Calculated properties

* ZrSe2 (space group Pbca): HSE06 theoretical smallest direct gap 1.347 eV [lab value: ZrSe2 (P-3m1): smallest direct gap = 1.61 eV]
* KNaAu2S2 (space group Amm2): HSE06 theoretical smallest direct gap 3.015 eV, hole mass (harmonic mean over directions) 0.902 m_e, shear modulus (Hill average) 4.47 GPa, Young's modulus (Hill average) 11.89 GPa, Poisson's ratio (Hill average) 0.331, longitudinal speed of sound in a polycrystal 1.822 km/s
* α-AgGaO2 (space group R-3m), +2% uniaxial strain along [11-20], other dimensions held: GW (G0W0 from HSE06) theoretical smallest direct gap 3.758 eV [lab value: unstrained AgGaO2 (β, Pna21): band gap = 2.1 eV]
* Mg2Cd3S4Se (space group Imm2): MS1 theoretical smallest direct gap 2.173 eV
* ScInN2 (space group C2/m): rVV10 theoretical smallest direct gap 1.481 eV
* Sr3Al2As4 (space group C2/c), -0.75% biaxial strain in the (100) plane: DD-PBE0 theoretical smallest direct gap 1.786 eV
* CdO (space group P3m1): B3PW91 theoretical smallest direct gap 1.365 eV [lab value: CdO (Fm-3m): smallest direct gap = 2.29 eV (polycrystal, optical, degenerate n-type, annealed at 1000 C, Burstein-shifted, photocurrent spectroscopy)]
* Cd5HgZn2Se8 (space group P3m1): HSE06 theoretical smallest direct gap 1.133 eV